Computed values

With GGA-PBEsol, we obtain for NaSbF6 (space group Fm-3m) a volume per atom of 19 A^3/atom. Experiment gives it a volume of 17.13 Å³/atom (diffraction).